Computed values

chalcopyrite CuInS2 (I-42d) by DFT-r2SCAN → E$_{form}$ -0.65 eV per atom [expt.: formation enthalpy -222 kJ/mol (give or take 0.034, from 902 to 1,110 K, by Knudsen-cell mass spectrometry)]
Te$_{3}$Y (#63) by rev-vdW-DF2 (remark: doubtful: it includes the strain energy of another functional's geometry) → E$_{form}$ -0.96 eV per atom
AlCoGaZr$_{6}$ (#174) by DFT-PBE (remark: doubtful: it includes the strain energy of another functional's geometry) → E$_{form}$ -0.38 eV per atom
Bi$_{3}$Ge$_{2}$Sb$_{3}$Se$_{12}$Sn, ultrathin sheet by MACE-MPA-0 (machine-learned potential) → E$_{form}$ -0.31 eV per atom